r²SCAN run on orthorhombic antiperovskite Ca₃SiO [Pnma, No. 62], at a pressure of 4.5 GPa finished: calculated minimum direct band gap = 0.199 eV; vs lab value: Ca3SiO (Pnma) at ambient pressure: band gap = 0.87 eV (powder, diffuse reflectance)
GGA-PBEsol run on wurtzite ZnO [P6₃mc, No. 186], (101̄0) plane strained biaxially by +2.4%, remaining dimensions unchanged finished: effective mass of electrons = 0.12 m_e; vs lab value: unstrained ZnO (wurtzite, P63mc): electron mass = 0.24 m_e
HSE run on trigonal Ge₃Sn₈C [P3m1, No. 156], under biaxial strain of -1.5% in the (0001) plane finished: DOS near EF (about ±0.4 eV) = 0.099 states/eV per atom
r²SCAN run on Ba4CuAgAu2O8 [I4/mmm], at 10 GPa (remark: doubtful: the average over energy may be far from the value at the Fermi level itself, and can even change the other way) finished: DOS near EF (about ±0.4 eV) = 0.503 states/eV per atom
r²SCAN run on tetragonal GaKGeO₄ [I4̄, No. 82], uniaxial strain ∥ [110]: -3%, transverse dimensions constant finished: calculated band gap = 2.72 eV
HISS run on monoclinic Cu₆Ag₆RuCo₃ [Pm, No. 6] finished: net magnetization = 0.50 μB per atom
PET-OMat-S (machine-learned potential) run on monoclinic InCd₂AgSe₄ [Cm, No. 8] finished: ΔEf = -0.51 eV per atom
GGA-PBEsol run on tetragonal Mg₃Co₂Mn [P4/mmm, No. 123], in the unit cell of MnCo₂Tl₃ finished: c13 = 22.49 GPa, c33 = 39.21 GPa, c44 = 50.10 GPa, largest atomic spin magnetic moment = 3.985 Bohr magnetons, Poisson's ratio νH in the Hill approximation = 0.136, longitudinal wave speed cL in a polycrystal = 3.799 km s⁻¹
rVV10 run on triclinic C₂H₇N₃O₂ [P1̄, No. 2] finished: effective mass of electrons = 3.35 m_e
r2SCAN0 run on vacancy-ordered double perovskite Cs₂TeBr₆ finished: calculated minimum direct band gap = 3.804 eV
r²SCAN run on tetragonal ordered PbSe₀.₅S₀.₅ [P4/mmm, No. 123] finished: cell volume per atom = 28.1 Å³/atom
GGA-PBEsol run on orthorhombic AgKO₂ [Pmmm, No. 47] finished: ΔEf = -0.72 eV per atom
r²SCAN run on monoclinic ordered Zn₂SnTe₁.₅Se₁.₅ [C2/m, No. 12] finished: ΔEf = -0.37 eV per atom
revTPSS run on tetragonal Mo₃Ta₄ [I4/mmm, No. 139], -1% strain applied along the [100] axis finished: cell volume per atom = 16.6 Å³/atom
AM05 run on tetragonal SnPbO₃ [I4/mcm, No. 140] finished: calculated band gap = 1.74 eV; vs lab value: SnPbO3 (Fd-3m): band gap = 2.8 eV (powder, UV-vis diffuse reflectance)
vdW-DF-C09 run on RuCo2IrRh2Al6 [Pmm2] (remark: doubtful: it includes the strain energy of another functional's geometry) finished: ΔEf = -0.84 eV per atom
r²SCAN run on trigonal PbGeSO₆ [P312, No. 149] finished: hole eff. mass (directional harmonic avg.) = 0.598 m_e, GH = 64.33 GPa, VRH Young's modulus = 166.9 GPa, c11 = 298.9 GPa, c12 = 124.5 GPa
HSE run on tetragonal Au₂BeGeO₄ [I4̄, No. 82] finished: ΔEf = -1.01 eV per atom
r²SCAN run on tetragonal AuGdMg₂ [I4/mmm, No. 139] finished: calculated band gap = 0.00 eV
rev-vdW-DF2 run on orthorhombic Co₂S [Cmcm, No. 63], at a pressure of 6 GPa finished: DOS near EF (about ±0.2 eV) = 0.983 states/eV per atom
HSE run on tetragonal Nb₂WTaSi₄As₄ [I4mm, No. 107] finished: ΔEf = -0.55 eV per atom
rVV10 run on monoclinic C₂H₉N₄O₄P [Cc, No. 9], at a pressure of 1 GPa finished: effective mass of electrons = 2.94 m_e
MS2 run on 2H-AlN, applied [11̄00]–[112̄0] shear of +4.5% finished: calculated minimum direct band gap = 4.606 eV; vs lab value: unstrained AlN (wurtzite, P63mc): band gap = 6.2 eV (298 K)
GGA-PBEsol run on TaV3Co4Ge4 [Pm] finished: calculated band gap = 0.00 eV